DFT results

CH4N2S in Pmc21, orthorhombic | r2SCAN+D3(BJ)-ATM+SOC | orientationally averaged effective hole mass (harmonic average) 1.609 m0
Cd5S4Se in I4/m, -1% uniaxial strain along [001] | r2SCAN meta-GGA | strain averaged over the two transverse directions 0.289 %
laitakarite (Bi4Se3), -1.2% uniaxial strain parallel to [0001] | rVV10 | energy difference ΔE with respect to the unstrained lattice 0.419 meV atom⁻¹ | uniaxial stress σ (positive in tension) -0.355 GPa
ZrTa2Fe3 in P4/mmm, spins ferromagnetic | r2SCAN meta-GGA | cell volume per atom 15.0 Å3/atom
C8H12S4 in P-1, triclinic, under 1.5 GPa | HSE06+D3 | cell volume per atom 10.1 Å3/atom
RuO4 in C2/c, +0.75% uniaxial strain along [100] | r2SCAN+D3(BJ) | first-shell Ru bond distance (max.) 1.689 Å | strain averaged over the two transverse directions -0.147 %
PdSi in C2/m, monoclinic | HSE06 hybrid DFT | electronic DOS in a window of about ±0.2 eV centered on the Fermi energy 0.211 states/eV per atom
C4H2N4S4 in C2/c, monoclinic, under 3 GPa | DFT-LDA | cell volume per atom 11.6 Å3/atom [experimental value: C4H2N4S4 (C2/c) at ambient pressure: volume 15.05 Å³/atom (291 K, diffraction)]
Ru5Mn3 in I4/mmm, tetragonal | DFT-LDA (remark: not the ground state; doubtful: it includes the strain energy of another functional's geometry) | ΔEf 0.11 eV/atom
CO2 in P42/mnm, at 1.5 GPa | PET-MAD-S 1.6+D3(BJ) (machine-learned potential) | cell volume per atom 12.7 Å3/atom [experimental value: CO2 (Pa-3) at ambient pressure: volume 14.82 Å³/atom (150 K, diffraction)]
Heusler FeCo2In in Fm-3m, cubic | SevenNet-0 (machine-learned potential) | bulk elastic modulus 197 GPa
Fe6GaGe2 in P-62m, hexagonal | AM05 | net magnetization 1.38 μB/atom
double perovskite Ba2YNbO6, (001) in-plane biaxial strain of +0.8% | r2SCAN meta-GGA | D_calc 5.991 g/cm3 | mean NN distance 2.222 Å | shortest center-to-vertex distance in the Y coordination polyhedron 2.224 Å | first-shell Y bond distance (max.) 2.256 Å | strain perpendicular to the (001) plane -0.400 % [experimental value: unstrained Ba2YNbO6 (Fm-3m): density 6.11 g/cm³]
In2MnZnF6 in Fm-3m, cubic, -3% [110] uniaxial strain, lateral dimensions fixed | MACE-MPA-0 (machine-learned potential) | energy difference ΔE with respect to the unstrained lattice 4.804 meV atom⁻¹ | uniaxial stress σ (positive in tension) -3.376 GPa
Zr3TaSn2 in P-3m1, trigonal | revTPSS | electronic DOS in a window of about ±0.2 eV centered on the Fermi energy 0.635 states/eV per atom
Rh5Ni2 in I4/mmm, tetragonal, under 2 GPa | r2SCAN meta-GGA | electronic DOS in a window of about ±0.2 eV centered on the Fermi energy 1.302 states/eV per atom | spin polarization near the Fermi level -16.48 % | largest single-site spin moment (m_max) 0.799 μB